Task: estimate the Meep, on r²SCAN+U with the gap of HSE06 result for NiFeO(PO4) in Pnma.
Answer: wire grid polarizer contrast ratio at 248 nm 7.9 dB and wire-grid transmittance T at λ = 248 nm 71 %

Q: What does r²SCAN's bands with HSE06's correction to the gap (without spin-orbit coupling) give for ilmenite-type NbLiO3 (temperature: 300, carriers: holes, doping: 19)?
A: The computed E_g of the input bands is 5.42 eV.

Task: estimate the r²SCAN+rVV10 result for SnS in Cmcm.
Answer: total magnetic moment per atom 0.00 μB per atom

Task: estimate the r²SCAN+rVV10 result for Cd2MgTe3 in Imm2.
Answer: crystal density 5.12 g cm⁻³, energy relative to competing phases 2 meV/atom and cohesive energy (E_coh) 2.68 eV atom⁻¹

Task: estimate the r²SCAN+rVV10 result for Sr4ZrN4 in P-1.
Answer: total magnetic moment per atom 0.00 μB per atom

Q: What does phonons alone in r²SCAN, at 300 K give for Ti3Sc5N8 in R-3m?
A: The r2SCAN electron mean free path at 300 K, including any spin-orbit correction is 8.0 nm and the resistivity due to phonon scattering at 300 K, calculated with the r2SCAN functional and any correction for spin-orbit interaction is 15.90 μΩ-cm.

Q: What does r2SCAN give for Ga6RhCa in P4/mmm?
A: The crystal density is 6.30 g cm⁻³, the energy relative to competing phases is 12 meV/atom, the cohesive energy (E_coh) is 3.54 eV atom⁻¹ and the Fermi-level density of states is 0.29 per eV per atom.

Task: estimate the TASK result for Ga3CuP2Se2 in P-4m2.
Answer: excess of the minimum direct energy gap over E_g (DFT, TASK functional) 0.07 eV

Q: What does r2SCAN give for TaMoN in P4/nmm?
A: The average volume per atom is 12.3 Å3/atom.
Experimentally, it has a volume of 12.34 Å³/atom (diffraction).

Task: estimate the r²SCAN+rVV10, harmonic result for GaInTe in P3m1.
Answer: lowest cell-doubling phonon frequency (r2SCAN, negative if imaginary) 30 cm^-1, r2SCAN wavenumber of the highest optical mode at Γ excluding the non-analytical term 137 cm^-1, lowest optical phonon frequency ω_opt(Γ) in r2SCAN (< 0 if imaginary) 70 cm^-1, average phonon frequency (r2SCAN) 85 cm^-1, vibrational zero-point energy at the r²SCAN level 15.9 meV/atom and r2SCAN ratio of the top to the bottom of the first phonon gap (1 if gapless) 1

Task: estimate the linear response in r²SCAN result for Ga10NiLa3 in Immm (spin-orbit: if heavy).
Answer: r2SCAN e-ph coupling parameter λ (incl. SOC correction, if any) 0.33

Task: estimate the an independent-particle absorption spectrum (r²SCAN+U) result for V2O3 in Ibca.
Answer: theoretical maximum solar cell efficiency for a film 100 nm thick 15.4 %